{"formula": "KLiNb2O6", "sg": "R3", "xc": "PBE", "remark": "doubtful", "C11 [GPa]": 184.3, "C12 [GPa]": 74.41, "C13 [GPa]": 43.98, "C33 [GPa]": 171.8, "C44 [GPa]": -52.22}
{"formula": "Ge3Si5", "sg": "Amm2, no. 38", "case": "+2% biaxial strain in the (100) plane, other dimensions held", "xc": "PBEsol", "remark": "without LO-TO splitting", "highest phonon wavenumber at q = 0 (without LO–TO splitting) [1/cm]": 459}
{"formula": "RePdAgIn", "sg": "F-43m, no. 216", "case": "at 4 GPa", "xc": "PBEsol", "magnetic moment [Bohr magnetons per atom]": 0.51}
{"formula": "RbCuTiN2", "sg": "P-4m2", "xc": "r2SCAN", "electron effective mass [m_e]": 0.44}
{"formula": "WC-type molybdenum monophosphide", "case": "at 10 GPa", "xc": "PET-MAD-S 1.6 (machine-learned potential)", "remark": "without LO-TO splitting", "highest phonon wavenumber at q = 0 (without LO–TO splitting) [1/cm]": 392, "experiment": "MoP (P-6m2) at ambient pressure: highest zone-centre phonon = 409 cm⁻¹ (single crystal, Raman at room temperature)"}
{"formula": "InAlGa2O6", "sg": "Cm, no. 8", "xc": "HSE06@PBE", "theoretical direct gap Eg,dir [eV]": 4.051}
{"formula": "cadmium dichloride (CdCl2)", "sg": "R-3m, no. 166", "case": "+4.5% biaxial strain in the (0001) plane, other dimensions held", "xc": "HSE06@PBE", "theoretical bandgap energy [eV]": 4.45, "experiment": "unstrained CdCl2 (R-3m): band gap = 6.4 eV (single crystal, near-normal-incidence reflectance)"}
{"formula": "MgGeN2", "sg": "P3m1", "xc": "PBE", "lowest ω_opt(Γ) (< 0 if imaginary) [1/cm]": 161.4}
{"formula": "α-niobium hemicarbide", "sg": "Pnma, no. 62", "case": "+1.5% biaxial strain in the (001) plane", "xc": "PBEsol", "N(E) within ~0.4 eV of EF [states/eV per atom]": 0.477, "total energy per atom referenced to zero strain [meV per atom]": 8.600, "average in-plane normal stress (+ tensile, − compressive) [GPa]": 6.901}
{"formula": "CdZnS2", "sg": "P3m1", "case": "P3m1 order with 50% unlike pairs", "xc": "SevenNet-0 (machine-learned potential)", "relative energy taking the P3m1 atomic ordering with 25% unlike-species pairs as zero [meV per atom]": -1.194}
{"formula": "Sr2ZnOsO6", "sg": "P4/mmm, no. 123", "xc": "PBEsol", "theoretical bandgap energy [eV]": 0.00}
{"formula": "Na3MgYSe4", "sg": "P-43m, no. 215", "xc": "PET-OMat-S (machine-learned potential)", "V/N [Å3/atom]": 29.4}
{"formula": "OsO3", "sg": "Pm-3m", "xc": "PET-MAD-S 1.6 (machine-learned potential)", "polycrystalline P-wave velocity [km/s]": 7.354, "aggregate shear-wave velocity VS [km/s]": 4.122, "ΘD (elastic) [K]": 581.0}
{"formula": "theta-aluminum(III) oxide", "case": "-4.5% biaxial strain in the (001) plane", "xc": "LDA", "theoretical direct gap Eg,dir [eV]": 5.443, "experiment": "unstrained Al2O3 (α, R-3c): band gap = 8.8 eV (300 K)"}
{"formula": "MgSnO2", "sg": "P4mm, no. 99", "case": "on the lattice of CdSnO2", "xc": "PBE+D3(BJ)", "theoretical bandgap energy [eV]": 1.43}
{"formula": "GaAlNP", "sg": "P3m1, no. 156", "xc": "LDA", "remark": "without LO-TO splitting", "highest phonon wavenumber at q = 0 (without LO–TO splitting) [1/cm]": 556}
{"formula": "HgZn2Sn", "sg": "F-43m, no. 216", "xc": "r2SCAN+D3(BJ)", "N(E) within ~0.2 eV of EF [states/eV per atom]": 0.364, "mean carrier speed at the Fermi energy [10⁵ m/s]": 11.76}
{"formula": "CoAl", "sg": "Pmm2", "case": "started as Pm", "xc": "PBE", "V/N [Å3/atom]": 12.2}
{"formula": "A15 Mo3Ir", "case": "+1.2% biaxial strain in the (001) plane", "xc": "PBE", "N(E) within ~0.2 eV of EF [states/eV per atom]": 1.204}
{"formula": "beta-Nb2N", "sg": "P-31m", "case": "-2.4% biaxial strain in the (0001) plane", "xc": "LDA", "remark": "doubtful: the k-mesh, or the interpolation on it, may be too coarse", "N(E) within ~0.2 eV of EF [states/eV per atom]": 0.366}
{"formula": "Sn5Ge7", "sg": "P3, no. 143", "xc": "PBE", "N(E) within ~0.4 eV of EF [states/eV per atom]": 0.125}
{"formula": "Sc4YN5", "sg": "I4/mmm", "xc": "PET-OMAD-S (machine-learned potential)", "isotropic shear modulus μ (Hill approximation) [GPa]": 152.4, "E_Hill [GPa]": 361.2, "C11 [GPa]": 397.1, "C12 [GPa]": 89.77, "C13 [GPa]": 85.19, "C33 [GPa]": 404.9}
{"formula": "vacancy-ordered double perovskite rubidium hexachlorotellurate(IV)", "case": "-3.6% biaxial strain in the (001) plane, other dimensions held", "xc": "PBE", "ε∞ (isotropic average)": 3.320, "long-wavelength refractive index n∞ averaged over polarisation directions": 1.822, "refractive index difference ne − no": -0.004, "experiment": "unstrained Rb2TeCl6 (Fm-3m): refractive index = 1.867 (powder, at 589 nm, grain immersion in white light)"}
{"formula": "InGa3Te2Se2", "sg": "P3m1, no. 156", "xc": "PBE+D3(BJ)", "formation enthalpy [eV per atom]": -0.40}
{"formula": "HfTi2N3", "sg": "Immm, no. 71", "case": "-2.4% uniaxial strain along [100]", "xc": "PET-OMat-S (machine-learned potential)", "V/N [Å3/atom]": 10.3}
{"formula": "double perovskite Ba2LaIrO6", "sg": "R-3, no. 148", "case": "-1.2% biaxial strain in the (0001) plane", "xc": "PBE", "theoretical bandgap energy [eV]": 0.00}
{"formula": "TaPbSe2", "sg": "P-6m2, no. 187", "case": "-1% uniaxial strain along [11-20]", "xc": "PET-MAD-S 1.6 (machine-learned potential)", "total energy per atom referenced to zero strain [meV per atom]": 0.753, "uniaxial normal stress (compression negative) [GPa]": -1.012}
{"formula": "Ta3NbC2", "sg": "P21/m", "xc": "MACE-MPA-0 (machine-learned potential)", "K0 [GPa]": 283}
{"formula": "ZrTaW2N4", "sg": "P2/m, no. 10", "case": "at 2.5 GPa", "xc": "r2SCAN", "V/N [Å3/atom]": 10.7}
{"formula": "HfZr2NbO8", "sg": "P-4m2, no. 115", "xc": "PBE", "remark": "doubtful", "N(E) within ~0.4 eV of EF [states/eV per atom]": 0.254}
{"formula": "cubic HfO2", "sg": "Fm-3m", "xc": "AM05", "theoretical direct gap Eg,dir [eV]": 3.804, "experiment": "HfO2 (phase not stated): smallest direct gap = 5.9 eV"}
{"formula": "CrFeCl4", "sg": "Cm, no. 8", "case": "-2.4% biaxial strain in the (001) plane", "xc": "rev-vdW-DF2", "magnetic moment [Bohr magnetons per atom]": 1.31}